First-principles data

[SevenNet-0 (machine-learned potential)] Mo2Co (Fm-3m): volume = 16 Å³ per atom
[DFT-LDA] rhombohedral InAlSb₂ (R3m) (remark: doubtful: the gap is so narrow that the bands may be crossed or inverted): calculated band gap = 0.1 eV
[DFT-LDA] orthorhombic MgZn₃S₄ (Pmm2), +1% biaxial strain in the (001) plane: mean electron mass = 0.18 electron masses
[DFT-LDA] SnHf3O8 (P3m1), +0.5% biaxial strain in the (0001) plane: mean electron mass = 1.08 electron masses
[rVV10] trigonal MgGe₂ZrO₅ (P3m1): hole mass (harmonic mean over directions) = 4.318 m_e
[rev-vdW-DF2] tetragonal lead zirconate (PbZrO₃) (P4mm): calculated band gap = 2.2 eV
[DFT (PBEsol)] orthorhombic SnWO₅ (Pmc2₁), +2% uniaxial strain along [001]: static permittivity = 9
[DFT-LDA] TiS2 (P-3m1): volume = 17 Å³ per atom [measured: volume = 18.96 Å³/atom (diffraction)]
[DFT (PBEsol)] monoclinic AlGaO₃ (Cm): calculated band gap = 3.1 eV [measured: AlGaO3 (alloy, R-3c): band gap = 6.45 eV (film, XPS energy-loss onset)]
[DFT-LDA] trigonal LaLuSc₂O₆ (P3̄m1): hole mass (harmonic mean over directions) = 2.117 m_e
[DFT (PBE)] tetragonal InSc₂AlN₄ (P4̄m2), -1.5% uniaxial strain along [100]: calculated smallest direct gap = 1.635 eV
[DFT (PBEsol)] orthorhombic HfZrTa₂O₈ (C222): volume = 13 Å³ per atom
[r2SCAN meta-GGA] cubic CsNaSe (F4̄3m): mean electronic relative permittivity = 3.507
[PBE+D3(BJ)] BiSbS3 (C2), +1.2% biaxial strain in the (100) plane (remark: doubtful: it relaxed to a cell whose proportions differ from the given one's by over 8%): hole mass (harmonic mean over directions) = 0.660 m_e, energy relative to the unstrained cell = 1.523 meV/atom, mean in-plane stress, positive in tension = 0.824 GPa
[PET-MAD-S 1.6 (machine-learned potential)] InHgAsS3 (Cc) (remark: without LO-TO splitting): top optical phonon = 356 cm⁻¹
[optB88-vdW] trigonal AgCuBr₂ (P3m1), +1% biaxial strain in the (0001) plane: calculated smallest direct gap = 0.668 eV